Computed values

PET-OMAD-S+D3(BJ) (machine-learned potential) predicts that Mo1 Se1 Te1 [P-3m1, trigonal] (+3% equibiaxial strain in (0001)) has a lowest optical-branch frequency at the BZ center (negative for an imaginary mode) of 33.48 1/cm. DFT-PBE gives Li4 O5 Te1 [P-1, triclinic] (-4.5% equibiaxial strain in (010)) a hole eff. mass (directional harmonic avg.) of 2.349 m_e. DFT-PBE gives Li2GaAlGe2 [R3m] (+5.4% shear strain between [11-20] and [0001]) an E_strain of 6.999 meV atom⁻¹ and a τ_shear of 2.241 GPa. DFT-PBE predicts that O4 Sn1 Zr1 [Cmmm, orthorhombic] (at the lattice parameters of GeSnO4) has a lowest optical-branch frequency at the BZ center (negative for an imaginary mode) of -138.6 1/cm. DFT-PBE predicts that C3 Hf2 N1 Ti2 [R3m, rhombohedral] (at 12 GPa) has an electronic DOS in a window of about ±0.2 eV centered on the Fermi energy of 0.179 states/eV per atom. DFT-HSE06 gives Bi1 Sb1 Se2 Te1 [R3m, rhombohedral] a calculated direct band gap of 0.689 eV. In the lab, Bi1 Sb1 Se2 Te1 (tetradymite solid solution, R-3m) shows a band gap of 0.3 eV (77 K, scanning tunneling spectroscopy). DFT (LDA) predicts that Ge2 In2 O5 [P-3m1, trigonal] (remark: doubtful: the gap is so narrow that the bands may be inverted) has an electron band mass of 0.15 m_e. rev-vdW-DF2+U predicts that Ba2 Fe1 O6 Ta1 [P4/mmm, tetragonal] (-3% equibiaxial strain in (001)) (remark: not the ground state) has an electronic DOS in a window of about ±0.2 eV centered on the Fermi energy of 0.066 states/eV per atom, a degree of spin polarisation around EF of -44.94 % and a maximum site-projected spin moment of 4.263 μ_B. PBE0@PBE gives a sheet of BiSbSeTe2 (-1.5% biaxial strain in its plane) (remark: doubtful: the step to a band edge, which was taken from another method's bands, may not hold here) a calculated energy band gap of 1.73 eV. DFT-PBEsol predicts that Bi2 Fe1 Ni1 [Cmmm, orthorhombic] (under uniaxial strain of +2.4% in the [100] direction) has a magnetic moment per atom of 0.62 μB/atom. WC gives Co1 Cu2 Ti1 [Pmmm, orthorhombic] (uniaxial ε_[100] = +1.5%, ε⊥ = 0) a magnetic moment per atom of 0.09 μB/atom. DFT (LDA) predicts that Co1 Fe2 Ni1 [Pmmm, orthorhombic] (under uniaxial strain of -1% in the [010] direction) (remark: doubtful) has an E_strain of 0.594 meV atom⁻¹ and a uniaxial normal stress (compression negative) of -2.250 GPa. rev-vdW-DF2 gives 2H-PbI2 (+1.5% equibiaxial strain in (0001)) a calculated direct band gap of 2.096 eV. Experimentally, unstrained PbI2 (P-3m1) has a band gap of 2.4 eV. DFT-PBE gives rutile FeF2 [P42/mnm] a cell parameter a of 4.725 Å, a c of 3.349 Å, a volumetric mass density of 4.168 g/cm³, an average nearest-neighbour interatomic distance of 1.996 Å, a minimum first-shell coordination distance d_min of Fe of 1.996 Å and a distance from iron to the furthest atom in its first coordination sphere of 2.148 Å. Experiment gives it a = 4.697, c = 3.309 Å (rutile) and a density of 4.28 g/cm³ (rutile). DFT-PBEsol predicts that wurtzite GaN has a volumetric mass density of 6.109 g/cm³, an average nearest-neighbour interatomic distance of 1.946 Å, a cell parameter a of 3.183 Å, a c of 5.186 Å and an average Ga-site bond length (4 nearest neighbors) of 1.948 Å. In the lab, it shows a density of 6.1 g/cm³ (298 K) and a = 3.189, c = 5.184 Å (α). PET-MAD-S 1.6 (machine-learned potential) predicts that inverse perovskite Sc3InN (under biaxial strain of -4.5% in the (001) plane, other dimensions fixed) (remark: without LO-TO splitting) has a highest-frequency Γ mode without LO–TO splitting of 583 1/cm. DFT-PBEsol gives As1 In3 Sb2 [Imm2, orthorhombic] (at 2 GPa) a cell parameter a of 4.457 Å, a b-axis length of 13.36 Å, a c of 6.280 Å, a volumetric mass density of 5.886 g/cm³, an average nearest-neighbour interatomic distance of 2.668 Å and a minimum first-shell coordination distance d_min of As of 2.607 Å. SevenNet-0 (machine-learned potential) gives Cr1 Mo2 N6 Ti3 [P-6, hexagonal] (+0.75% equibiaxial strain in (0001)) a mean atomic volume of 10.7 Å^3/atom. SevenNet-l3i5 (machine-learned potential) gives In1 O4 Ta1 [Cmc2_1, orthorhombic] a mean atomic volume of 13.7 Å^3/atom. Measurements on In1 O4 Ta1 (P2/c) find a volume of 11.98 Å³/atom (diffraction). rev-vdW-DF2 predicts that C [R-3m, rhombohedral] has a cell parameter a of 2.468 Å, a c of 20.29 Å, a volumetric mass density of 2.236 g/cm³, an average nearest-neighbour interatomic distance of 1.425 Å, a minimum first-shell coordination distance d_min of C of 1.425 Å and a distance from carbon to the furthest atom in its first coordination sphere of 1.425 Å. Measurements on C (phase not stated) find a density of 2.3 g/cm³ (carbon whiskers). MACE-MPA-0 (machine-learned potential) gives Li1 Na1 Nb1 S6 Sb1 [R3, rhombohedral] a bulk modulus B of 26 GPa. vdW-DF-cx gives B5 C1 Mg3 [Amm2, orthorhombic] (+2.4% equibiaxial strain in (010)) an electronic DOS in a window of about ±0.2 eV centered on the Fermi energy of 0.161 states/eV per atom. DFT-PBE predicts that Ag1 Cd1 O4 P1 [Cmcm, orthorhombic] (-1% equibiaxial strain in (001)) has a calculated energy band gap of 1.04 eV. DFT-PBE predicts that SnSi2O6 [C222] (remark: doubtful) has a hole eff. mass (directional harmonic avg.) of 1.944 m_e. DFT-PBE gives Al1 In2 N5 Sc2 [I4mm, tetragonal] a calculated energy band gap of 0.25 eV. DFT-PBE predicts that MAX-phase Mo2GaC (+0.75% equibiaxial strain in (0001)) has an electronic DOS in a window of about ±0.2 eV centered on the Fermi energy of 0.562 states/eV per atom. PBE+D3 predicts that α-Si3N4 [P31c] has a calculated direct band gap of 4.781 eV. When it is measured, the optical gap is 5.6 eV (powder, diffuse reflectance edge). DFT-PBEsol gives InGe [Pm-3m] a volumetric mass density of 7.185 g/cm³, an average nearest-neighbour interatomic distance of 3.042 Å, a cell parameter a of 3.512 Å and an average Ge-site bond length (8 nearest neighbors) of 3.042 Å. DFT (LDA) gives La2O3 [R-3c] (remark: doubtful: it includes the strain energy of another functional's geometry) an E_form of -3.70 eV atom⁻¹. Experiment gives La2O3 (hexagonal, P-3m1) a formation enthalpy of -428.7 kcal/mol (298.15 K). PET-OMat-S (machine-learned potential) gives Hf4 Zn3 [P6/mmm, hexagonal] (remark: without LO-TO splitting) a highest-frequency Γ mode without LO–TO splitting of 221 1/cm. DFT-PBE predicts that Au1 Pd1 [I4/mmm, tetragonal] has a mean atomic volume of 16.6 Å^3/atom. optB86b-vdW gives cristobalite-type BAsO4 [I-4] (-3% biaxial strain in the (001) plane) a mean atomic volume of 11.1 Å^3/atom. Experimentally, unstrained BAsO4 (I-4) has a volume of 11.26 Å³/atom (diffraction).